Computed values

| Crystal | Symmetry | Case | Method | Result | experimental value |
|---|---|---|---|---|---|
| Y6Se11 | Pm | - | DFT (r2SCAN) | bulk modulus B_0 73 GPa | - |
| ScNi₄In | F4̄3m | - | DFT (r2SCAN) | average volume per atom 13.3 Å³/atom | - |
| Cs₂ScInBr₆ | Fm3̄m | - | DFT (r2SCAN) | crystal density 3.91 g/cm3; formation energy with respect to competing phases 26 meV/atom; energy of cohesion 3.37 eV per atom | - |
| Y₄As₂Te₃ | R3̄m | - | hybrid DFT (HSE06) | calculated E_g 0.62 eV | - |
| ZnSc2S4 | Fd-3m | - | hybrid DFT (HSE06) | calculated E_g 1.54 eV | band gap 2.1 eV (powder, 300 K, optical) |
| FePS₄ | C2/m | element: Fe | PBEsol+U+V | average linear-response Hubbard U 5.80 eV; metal–ligand Hubbard ⟨V⟩ (LR) 0.40 eV; PBEsol+U+V d-orbital weight at the VBM 11 % | - |
| Na₅MnS₄ | P4̄2m | - | DFT (r2SCAN) | formation energy from the elements -0.99 eV per atom | - |
| SrAgSi | P-6m2 | - | DFT (PBE) | average volume per atom 25.4 Å³/atom | - |
| LiAlS₂ | Pna2₁ | - | DD-r2SCANH | calculated E_g 6.33 eV | - |
| CsTl₂Bi | Fm3̄m | - | DFT (PBE) | average volume per atom 37.9 Å³/atom | - |
| CoZrSe2I2 | P-3m1 | - | r2SCAN+rVV10 | crystal density 5.60 g/cm3; energy of cohesion 4.11 eV per atom | - |
| Hf3Tl | R3m | - | DFT (r2SCAN) | magnetic moment 0.00 Bohr magnetons per atom | - |
| LuP₃O₉ | Cc | - | DFT (r2SCAN) | average volume per atom 14.3 Å³/atom | LuP3O9 (R-3): volume 14.67 Å³/atom (100 K, diffraction) |
| Li₂PtIrTe₄ | P3̄m1 | - | DFT (r2SCAN) | crystal density 8.32 g/cm3; formation energy with respect to competing phases 120 meV/atom; energy of cohesion 3.69 eV per atom; N(E_F) 0.49 per eV per atom | - |
| CrAsO₄ | I4₁md | compare: structure | DFT (PBE) | PBE-optimized volume 9.92 Å³/atom; GGA-PBE formation energy E_form -1.471 eV per atom; highest PBE-calculated magnetic moment on any atom 2.17 Bohr magnetons | CrAsO4 (phase not stated): formation enthalpy -1062.1 kJ/mol (298.15 K) |
| AuCl | Cmme | - | hybrid DFT (HSE06) | calculated smallest valence-to-conduction band separation at the same k-point 3.14 eV | - |